DFT-r2SCAN run on Zr12Li3O8N8 [P2/m] finished: bulk modulus = 137 GPa
r²SCAN+rVV10 run on Ir2MgS4 [Fd-3m] finished: shear modulus = 44 GPa, Young's modulus = 117 GPa
DFT-r2SCAN run on FeScGe [Pnma] finished: largest atomic moment = 2.74 μB, magnetisation = 0.00 T, size of the spin polarisation at Fermi level = 0.00 %, lead of parallel spins over the best other order = -37 meV per magnetic atom; vs measured: FeScGe (hexagonal Fe2P-type, P-62m): ordered moment = 0.53 μB (single crystal, for Fe, 4 K, single-crystal neutron diffraction)
DFT-HSE06 run on CdCsAs [P-6m2] finished: calculated band gap = 0.50 eV
DFT-r2SCAN run on Al7Co17Ta2Ti6 [Fm-3m] finished: volume = 12.4 Å³/atom
DFT-r2SCAN run on Sc2Ca7O10 [C2/m] finished: bulk modulus = 114 GPa
optB86b-vdW run on NaRu11O47Br [P1] finished: density = 3.44 g/cm³, energy above competing phases = 43 meV/atom
DFT-r2SCAN run on FeTiSi2 [Pbam] finished: bulk modulus = 166 GPa
r²SCAN+rVV10 run on Sc2HfTe2 [I4/mmm] finished: density = 6.66 g/cm³, energy above competing phases = 207 meV/atom, cohesive energy = 4.91 eV/atom, states at Fermi level = 0.70 per eV per atom
DFT-r2SCAN run on Re6Hf2Y [P6_3/mmc], (0001) surface plane finished: work function = 2.54 eV
DFT-r2SCAN run on SnCeRbSe4 [P4/nbm] finished: bulk modulus = 23 GPa
r²SCAN+rVV10 run on Ba2AsF [Pbca], (111) surface plane (remark: about 0.5 eV more on a face of like energy) finished: semilocal electron affinity = 0.81 eV, semilocal ionisation energy = 2.40 eV
r²SCAN+U run on MoCu2O6 [P4_2/mnm], element: O finished: energy of a vacancy of O in a face = 0.28 eV
r²SCAN+rVV10 run on In2Mg3Ca [C2/m] finished: density = 3.81 g/cm³, energy above competing phases = 35 meV/atom, cohesive energy = 2.42 eV/atom, states at Fermi level = 0.36 per eV per atom
r²SCAN+rVV10 run on NH4C4H4(CH2O2N) [P-1] finished: density = 1.37 g/cm³, energy above competing phases = 43 meV/atom, cohesive energy = 4.52 eV/atom
DFT-r2SCAN run on Rh7Ru5 [P3m1] finished: net moment = 0.00 μB/atom
DFT-r2SCAN run on GaPt7O15F [R3], (3-1-21) surface plane finished: surface energy = 1.65 J/m2
r²SCAN+D4 run on Bi2O3 [P4/nmm] finished: density = 9.29 g/cm³, energy above competing phases = 114 meV/atom; vs measured: Bi2O3 (α (bismite), P21/c): density = 9.371 g/cm³ (298 K, X-ray density)
r²SCAN+rVV10 run on Au2BeO4 [I4_1/amd] finished: volume = 11.9 Å³/atom
DFT-r2SCAN run on Sc3Ag4LuS8 [Pm] finished: volume = 20.4 Å³/atom
DFT-r2SCAN run on HfErN2 [R-3m] finished: volume = 12.6 Å³/atom
r²SCAN+U, at the ground state's structure run on Cs2RbYH5F [I4mm] finished: estimated depth of Ce³⁺'s 5d level below the conduction band = 0.79 eV
DFT-r2SCAN run on InNa4O [F-43m] finished: energy of formation = -0.61 eV/atom
DFT-HSE06 run on K2N2O5 [Pmc2_1] finished: calculated band gap = 3.98 eV